Simulation summary

## gallium indium oxide (GaInO3) in C2/m, #12
GGA-PBEsol results
volume: 11.5 Å³/atom
measured: GaInO3 (P63/mmc): volume 11.42 Å³/atom (diffraction)

## indium aluminum phosphide (InAlP2) in P-4m2, #115
rVV10 results
volume: 23.6 Å³/atom

## tetragonal calcium titanium oxide in I4/mcm, #140, +2.25% strain applied along the [100] axis
GGA-PBEsol results
volume: 11.2 Å³/atom
measured: unstrained CaTiO3 (I4/mcm): volume 11.76 Å³/atom (298 K, diffraction)

## bismuth(V) fluoride (BiF5) in P6_3/mmc, #194
PET-MAD-S 1.6+D3(BJ) (machine-learned potential) results
volume: 17.3 Å³/atom
measured: BiF5 (I4/m): volume 15.26 Å³/atom (diffraction)

## strontium tin antimonide (SrSn2Sb2) in P-3m1, #164
SevenNet-l3i5 (machine-learned potential) results
volume: 34.0 Å³/atom

## ScVC2 in R-3m, -0.75% biaxial strain in the (0001) plane
PET-MAD-S 1.6 (machine-learned potential) results
volume: 10.4 Å³/atom

## strontium ruthenium zinc oxide (Sr6Ru2ZnO12) in C2/m, #12
GGA-PBE results
volume: 14.1 Å³/atom

## tantalum heminitride (Ta2N) in P-3m1, #164
PET-OMat-S (machine-learned potential) results
volume: 13.5 Å³/atom